Computed values

HSEsol predicts that Li1 Lu1 O1 S1 (P4/nmm) (in the unit cell of LiLaOS) has a computed smallest valence-to-conduction band gap at the same k-point of 3.510 eV. HSE gives Ge1 Se5 Sr4 (I4) (in the unit cell of Ca4GeSe5) a computed smallest valence-to-conduction band gap at the same k-point of 2.817 eV. As measured, unstrained HfSe2 (1T, P-3m1) has a smallest direct gap of 2.02 eV (reflectivity). PBE0 gives 1T-HfSe2 (P-3m1) (+1.5% shear strain between [1-100] and [0001]) a computed smallest valence-to-conduction band gap at the same k-point of 2.900 eV. GLLB-SC gives SnBr2I2 (C2/c) (at 1.5 GPa) a computed smallest valence-to-conduction band gap at the same k-point of 3.233 eV.